{"formula": "CdMgO2", "sg": "No. 6", "xc": "DFT-PBEsol", "volume [Å³ per atom]": 14}
{"formula": "MnSeO3", "sg": "No. 62", "observed": "volume 12.33 Å³/atom (diffraction)", "xc": "DFT-r2SCAN", "remark": "not the ground state", "volume [Å³ per atom]": 12}
{"formula": "GaInO3", "sg": "No. 161", "observed": "GaInO3 (P63/mmc): volume 11.42 Å³/atom (diffraction)", "xc": "MACE-MPA-0 (machine-learned potential)", "volume [Å³ per atom]": 11}
{"formula": "rhombohedral BaTiO3", "sg": "R3m", "observed": "volume 12.85 Å³/atom (diffraction)", "xc": "DFT-PBE", "volume [Å³ per atom]": 14}
{"formula": "SnGe3", "sg": "No. 156", "xc": "DFT-r2SCAN", "volume [Å³ per atom]": 26}
{"formula": "SiC", "sg": "No. 45", "observed": "SiC (27-layer polytype, R3m): volume 10.34 Å³/atom (diffraction)", "xc": "GFN1-xTB (tight binding)", "volume [Å³ per atom]": 11}
{"formula": "ZrTiGeSi3", "sg": "C2", "xc": "PET-OMat-S (machine-learned potential)", "volume [Å³ per atom]": 16}
{"formula": "InGaAlP3", "sg": "Cm", "xc": "DFT-PBE", "volume [Å³ per atom]": 23}
{"formula": "SnHfCd2O6", "sg": "No. 8", "xc": "revPBE", "volume [Å³ per atom]": 15}
{"formula": "TaSnTiS6", "sg": "No. 146", "xc": "r2SCAN+D3(BJ)", "volume [Å³ per atom]": 21}
{"formula": "MgCdZn6O8", "sg": "Pm", "xc": "DFT-r2SCAN", "volume [Å³ per atom]": 12}
{"formula": "Sc2AsPO8", "sg": "No. 119", "xc": "SevenNet-0+D3(BJ) (machine-learned potential)", "volume [Å³ per atom]": 11}
{"formula": "Hf3ZrAu6In6", "sg": "I-42m", "xc": "DFT-PBE", "volume [Å³ per atom]": 20}
{"formula": "cubic ZrC", "observed": "volume 12.98 Å³/atom (298 K, diffraction)", "xc": "SevenNet-0 (machine-learned potential)", "volume [Å³ per atom]": 13}
{"formula": "Pd2CoTi3Ge3", "sg": "No. 38", "xc": "DFT-r2SCAN", "volume [Å³ per atom]": 15}
{"formula": "Cs2FI", "sg": "R-3m", "xc": "DFT-PBE", "volume [Å³ per atom]": 42}
{"formula": "LaCoO3", "sg": "R-3c", "observed": "LaCoO3 (Pm-3m): volume 11.15 Å³/atom (diffraction)", "xc": "DFT (LDA)", "volume [Å³ per atom]": 11}
{"formula": "SnGaAl2Nb12", "sg": "No. 202", "xc": "DFT-PBEsol", "volume [Å³ per atom]": 17}
{"formula": "Si4Ge3C", "sg": "P-43m", "xc": "GFN1-xTB (tight binding)", "volume [Å³ per atom]": 19}
{"formula": "GaInAlScO6", "sg": "No. 146", "xc": "DFT-PBE", "volume [Å³ per atom]": 11}
{"formula": "TiSi", "sg": "No. 65", "xc": "DFT-PBE", "volume [Å³ per atom]": 15}
{"formula": "Ga2In2SbP3", "sg": "No. 35", "xc": "DFT (LDA)", "volume [Å³ per atom]": 24}
{"formula": "InN", "sg": "F-43m", "observed": "InN (P63mc): volume 15.39 Å³/atom (diffraction)", "xc": "PET-OMat-S (machine-learned potential)", "volume [Å³ per atom]": 16}
{"formula": "pyrite-type PdSe2", "observed": "PdSe2 (Pbca): volume 21.20 Å³/atom (diffraction)", "xc": "DFT-PBE", "volume [Å³ per atom]": 21}